- monoclinic BaSrBi2Sb2 (Cm, monoclinic), at the lattice parameters of BaCaBi2Sb2: r²SCAN+D3(BJ) computed band gap 0.00 eV
- tetragonal Mg2ZrSnO6 (P4/mmm, tetragonal): HSE06@PBE computed band gap 2.03 eV
- trigonal MgZnAsCl (P3m1, trigonal), pressurized to 4.5 GPa: r2SCAN meta-GGA computed band gap 0.00 eV
- tetragonal Pb5S2Se2Te (I4mm, tetragonal), I4mm atomic arrangement with 60% mixed pairs: PBE0 computed band gap 1.31 eV
- open-framework Si (Si24) (Cmcm, orthorhombic), under biaxial strain of -1.5% in the (100) plane: DFT (PBE) computed band gap 0.38 eV [measured: unstrained Si (Si24, orthorhombic, Cmcm): band gap 1.3 eV (direct, approximate value)]
- Hg4SSeTe2 (P-42m): DFT-LDA computed band gap 0.00 eV
- tetragonal CrCuHgZn (P4mm, tetragonal), pressurized to 8 GPa: DFT (PBE) computed band gap 0.00 eV
- cubic SrSnO3 (Pm-3m, cubic), at the lattice parameters of SrTiO3: DFT (PBEsol) computed band gap 2.58 eV [measured: unstrained SrSnO3 (orthorhombic, Pnma): optical gap 3.88 eV (powder, UV-Vis reflectance)]
- rhombohedral KSbO3 (R-3, rhombohedral): HSE06 hybrid DFT computed band gap 4.19 eV
- tetragonal NbCrN2 (P4/mmm, tetragonal), uniaxially strained by +3% along [100]: r2SCAN meta-GGA computed band gap 0.00 eV
- rhombohedral Ag3AsSe3 (R3c, rhombohedral), under biaxial strain of +2.25% in the (0001) plane, other dimensions fixed: PBE0 computed band gap 2.12 eV
- rock-salt TiN (Fm-3m), +2.4% biaxial strain in the (111) plane, other dimensions held: SCAN computed band gap 0.00 eV [measured: unstrained TiN (rock-salt (B1), Fm-3m): band gap 0 eV (a metal, no gap)]
- trigonal AlB3N2As2 (P3m1, trigonal): DFT (PBE) computed band gap 0.00 eV
- rhombohedral InAl3P2As2 (R3m, rhombohedral), pressurized to 4 GPa: r2SCAN meta-GGA computed band gap 1.58 eV
- trigonal HfZr2O6 (P-3m1, trigonal), pressurized to 8 GPa: GW (G₀W₀@PBE) computed band gap 4.95 eV
- CuPt-ordered In0.5Ga0.5Sb (R3m, rhombohedral), uniaxial ε_[0001] = +2.4%, ε_⊥ = 0: DFT (PBE) computed band gap 0.00 eV [measured: unstrained In0.5Ga0.5Sb (alloy, F-43m): band gap 0.34 eV]
- tetragonal Ca2TiZrO6 (P4/mmm, tetragonal): HSE06 hybrid DFT computed band gap 3.90 eV
- orthorhombic HfZr2GeO8 (Amm2, orthorhombic): r2SCAN meta-GGA computed band gap 3.18 eV
- CuAu-ordered Ga2PAs (P-4m2), -0.5% uniaxial strain along [001]: GW (G₀W₀@PBE) computed band gap 1.66 eV [measured: unstrained Ga2PAs (alloy, F-43m): band gap 2.0 eV (300 K)]
- trigonal LaYO3 (P3m1, trigonal), pressurized to 10 GPa: DFT (PBE) computed band gap 4.14 eV
- InGa2N3 (P3m1), +2.4% uniaxial strain along [1-100], other dimensions held: HSE06@PBE computed band gap 1.39 eV
- RbAu3Se2 (P-3m1), +3.6% biaxial strain in the (0001) plane, other dimensions held: revPBE computed band gap 2.31 eV
- Hf3SnO8 (Cmmm): HSE06 hybrid DFT computed band gap 3.72 eV
- cubic LaScO3: GW (G₀W₀@PBE) computed band gap 3.85 eV [measured: LaScO3 (Pnma): band gap 6.0 eV (onset of optical conductivity)]
- GeSc2Se2Te2 (Imm2), -1% biaxial strain in the (001) plane: PBE+SOC computed band gap 0.00 eV
- AgCuIn2Se2S2 (P-4), +0.8% biaxial strain in the (100) plane: DFT (PBE) computed band gap 0.00 eV
- trigonal Pb3ZrTi2Se9 (P-3m1, trigonal): DFT (PBE) computed band gap 0.00 eV
- Sc2InN3 (I4/mmm): HSEsol computed band gap 1.53 eV
- NaCl-type AgCl: GW (G₀W₀@PBE) computed band gap 2.26 eV [measured: band gap 3.25 eV (0 K, indirect)]
- hexagonal ordered Ge0.75Si0.25 (P63mc, hexagonal), +3% shear, axes [0001] and [1-100]: GFN1-xTB (tight binding) computed band gap 0.00 eV
- trigonal ordered Sc0.5Ga0.5N (P3m1, trigonal), +5.4% shear, axes [11-20] and [0001]: B3LYP computed band gap 3.99 eV
- Ruddlesden–Popper Li2SrNb2O7 (I4/mmm, tetragonal), under biaxial strain of -2% in the (001) plane: r2SCAN meta-GGA computed band gap 1.97 eV